DFT results

According to r2SCAN, a two-dimensional crystal of GeSc2Se2Te2 has an average in-plane Young's modulus of the sheet of 95.48 N/m.
At the PBE level, HfZr4O10 [R-3m] shows an a-axis lattice constant of 3.613 Å, a lattice parameter c of 44.25 Å, a calculated density of 7.007 g/cm3, a nearest-neighbor distance averaged over all atoms of 2.207 Å, a minimum first-shell distance around Hf of 2.185 Å and a distance from hafnium to the furthest atom in its first coordination sphere of 2.206 Å.
According to LDA, a two-dimensional crystal of IrAsI has a mean density of states in a window of roughly ±0.2 eV centred on EF of 0.822 states/eV per atom.
At the r2SCAN level, SiC [P3m1, no. 156] (+3% uniaxial strain along [0001]) shows a me* of 0.35 mₑ. Experimentally, unstrained SiC (phase not stated) has an electron mass of 0.6 m_e (mean value).
According to HSE06@PBE, MgCd5Se6 [P3m1, no. 156] has a calculated bandgap of 1.65 eV.
At the PBE level, CdZn4Se5 [I-4m2] (-3% uniaxial strain along [001], other dimensions held) shows a strain energy of 5.814 meV atom⁻¹ and an applied uniaxial stress (σ > 0 for tension) of -2.360 GPa.
According to LDA, ordered PbTi0.5Hf0.5O3 [Pmm2, no. 25] (remark: doubtful) has a directionally averaged hole effective mass (harmonic mean) of 0.487 mₑ.
At the PBE level, a two-dimensional crystal of MoS2 (+1% uniaxial strain along a shortest lattice vector, other dimensions held) shows an E_vac − E_VBM of 5.89 eV.
According to r2SCAN+rVV10, ordered GaP0.25As0.75 [Amm2, no. 38] (-3% biaxial strain in the (001) plane) has a directionally averaged hole effective mass (harmonic mean) of 0.161 mₑ, a strain energy of 17.38 meV atom⁻¹ and a mean biaxial stress (tension positive) of -4.417 GPa.
At the GFN1-xTB (tight binding) level, GeBi4Te7 [P-3m1, no. 164] (at 2 GPa) shows a volume of 28.2 A^3/atom.
According to PBE, ZrSiS [P4/nmm, no. 129] (-2.4% biaxial strain in the (001) plane) (remark: without LO-TO splitting) has a top zone-centre optical mode of 383 1/cm. In the lab, unstrained ZrSiS (tetragonal PbFCl-type, P4/nmm) shows a highest zone-centre phonon of 347 cm⁻¹ (single crystal, 300 K, Raman spectroscopy).
At the PET-MAD-S 1.6+D3(BJ) (machine-learned potential) level, SrPbF4 [P4/nmm, no. 129] shows a volume of 16.0 A^3/atom.
At the PBE level, Pt4GeSi3 [Pm] (-1.2% uniaxial strain along [100]) shows a volume of 15.7 A^3/atom.
At the PBE level, KMgSb [P4/nmm, no. 129] (-2% biaxial strain in the (001) plane) shows a lowest q = 0 optical phonon frequency ν_opt (minus sign if imaginary) of 74.01 1/cm.
According to r2SCAN, ordered Ba0.5Ca0.5IrO3 [P4/mmm, no. 123] (at 3 GPa) has a mean density of states in a window of roughly ±0.2 eV centred on EF of 0.512 states/eV per atom.
At the PBE+U level, SrSnHfTiO6 [F-43m, no. 216] shows a calculated bandgap of 2.68 eV.
According to SevenNet-l3i5 (machine-learned potential), ordered Cd0.5Zn0.5S0.5Se0.5 [Pmm2, no. 25] (-1% biaxial strain in the (010) plane) has a volume of 24.6 A^3/atom.
According to PBEsol, Cu2GaAlO4 [P2/m] has a static relative permittivity of 10.0.
According to PBE, SrPbNd4O8 [Amm2] (+3% biaxial strain in the (010) plane) has a distance from lead to the furthest atom in its first coordination sphere of 2.361 Å and a strain component in the direction normal to (010) of -1.116 %.
At the PBE+D3(BJ) level, Cs2CdTe2O6 [R-3m] (remark: doubtful: it includes the strain energy of another functional's geometry) shows a ΔHf of -1.16 eV/atom.
At the HSE06@PBE level, K3TaNb2O9 [Cm, no. 8] shows a calculated bandgap of 3.88 eV.
According to GLLB-SC, trigonal SbI3 (remark: doubtful) has a me* of 0.58 mₑ.
At the PET-OMAD-S (machine-learned potential) level, Cs2NaScI6 [Fm-3m, no. 225] shows a volume of 41.6 A^3/atom.
According to PBEsol, InF3 [R-3c, no. 167] (started as R-3c) has a ΔHf of -2.50 eV/atom. Measurements on InF3 (R-3c) find a formation enthalpy of -1189 kJ/mol.